Computed values

Calculations on Ba$_{2}$Fe$_{2}$O$_{5}$ (Pmma) with r²SCAN+U yield an average volume per atom of 14.8 A^3/atom.
Calculations on S (P3$_{1}$21) with r²SCAN+rVV10 yield an average volume per atom of 23.8 A^3/atom. When S (Fddd) is measured, the volume is 25.76 Å³/atom (298 K, diffraction).
Calculations on PdReCl$_{6}$ (R-3) with r²SCAN+rVV10 yield an average volume per atom of 21.3 A^3/atom.
With DFT (PBE), we obtain for Cs$_{2}$CoO$_{3}$ (Cmcm) an average volume per atom of 23.1 A^3/atom.
Calculations on ordered WTe0.5Se0.5S (Pmn2_1, orthorhombic) with r2SCAN meta-GGA yield an average volume per atom of 21.4 A^3/atom.
Calculations on Cs$_{2}$AgF$_{4}$ (Cmce) with DFT (PBE) yield an average volume per atom of 22.7 A^3/atom. In the lab, Cs2AgF4 (I4/mmm) shows a volume of 21.27 Å³/atom (diffraction).
Calculations on Mg$_{2}$NiMn$_{3}$O$_{8}$ (C2/m) with r2SCAN meta-GGA yield an average volume per atom of 10.5 A^3/atom.
Calculations on Sr$_{2}$Co$_{2}$O$_{5}$ (Pm) with r²SCAN+U yield an average volume per atom of 13.2 A^3/atom. Experimentally, Sr2Co2O5 (Ima2) has a volume of 13.36 Å³/atom (diffraction).
Calculations on CsCaAs (P4/nmm) with DFT (PBE) yield an average volume per atom of 37.8 A^3/atom.
With r²SCAN+rVV10, we obtain for Na2PtAs2 (Cmcm) an average volume per atom of 21.9 A^3/atom.
Calculations on Lu3Pt2CuIn3 (P-62m) with r2SCAN meta-GGA yield an average volume per atom of 20.3 A^3/atom.
Calculations on AlSi$_{2}$As (I-42d) with r²SCAN+rVV10 yield an average volume per atom of 22.1 A^3/atom.